Simulation summary

1. BeCuAlSe3 (space group Cm): DFT (PBEsol) (remark: doubtful) static permittivity 9.5
2. Ba2CN2O (space group R-3m): DFT (PBEsol) static permittivity 23.4
3. ordered In<sub>0.5</sub>Al<sub>0.25</sub>Ga<sub>0.25</sub>P<sub>0.75</sub>As<sub>0.25</sub> (space group No. 8), ε<sub>biax</sub> = +1% in the (010) plane: DFT (r2SCAN) (remark: doubtful) static permittivity 12.2
4. Al2 Se1 Te3 Zn1 (space group No. 1), -1.5% strain applied along the [001] axis: DFT (PBEsol) static permittivity 10.7
5. Hf1 O6 Pb2 (space group No. 162): DFT (r2SCAN) static permittivity 21.2
6. KLaS2 (space group R-3m), -3% uniaxial strain along [1-100]: DFT (PBEsol) static permittivity 12.5
7. Ba1 Cu1 La1 Se3 (space group No. 63): DFT (PBEsol) static permittivity 15.3
8. ordered Rb<sub>1.5</sub>K<sub>0.5</sub>S (space group No. 115): DFT (PBEsol) static permittivity 6.4
9. Al1 Ga1 In1 N3 (space group No. 8): DFT (PBEsol) (remark: doubtful) static permittivity 10.9
10. ordered Cs<sub>2</sub>Se<sub>0.5</sub>S<sub>2.5</sub> (space group No. 8), same cell size and shape as Fr<sub>4</sub>SeS<sub>5</sub>: DFT (PBEsol) (remark: doubtful) static permittivity 8.4
11. Na6 S2 Se1 (space group No. 139): DFT (PBEsol) static permittivity 7.0
12. SnSiO4 (space group I41/a): DFT (r2SCAN) static permittivity 17.0
13. Sc2InAlN4 (space group Pm), -1% uniaxial strain along [010]: DFT (PBEsol) static permittivity 12.8
14. Hf3 O8 Sn1 (space group No. 121), ε<sub>biax</sub> = +1.2% in the (001) plane: DFT (r2SCAN) static permittivity 119.7; vs experimental value: unstrained Hf3 O8 Sn1 (alloy, Pbcn): static permittivity 13 (dielectric measurement)
15. F5 Na1 O1 Rb2 Ti1 (space group No. 107): DFT (PBEsol) static permittivity 7.9
16. Ag1 Al1 Se4 Si1 (space group No. 82), -2% strain applied along the [001] axis: DFT (PBEsol) static permittivity 9.8
17. Be3 Se1 Te4 Zn2 (space group No. 160): DFT (PBEsol) (remark: doubtful) static permittivity 9.6
18. Cd2 Mg4 Se5 Te1 (space group No. 1), -1% strain applied along the [001] axis: DFT (r2SCAN) static permittivity 7.8
19. MgGeN<sub>2</sub> (magnesium germanium nitride) (space group No. 166): DFT (PBEsol) static permittivity 22.0
20. SrUO4 (space group R-3m): PBEsol+U static permittivity 15.7
21. Br5 Cl1 In1 Li2 Rb1 (space group No. 1), at 4 GPa: DFT (r2SCAN) static permittivity 6.4
22. CsTiO6Cl (space group P312), +2.4% biaxial strain in the (0001) plane: DFT (r2SCAN) static permittivity 13.8
23. Cd3 In6 O12 Sr1 Te1 (space group No. 160): DFT (PBEsol) (remark: doubtful) static permittivity 9.8
24. F3 Li3 Mo1 O3 (space group No. 146), ε<sub>biax</sub> = -2% in the (0001) plane: DFT (PBEsol) static permittivity 9.6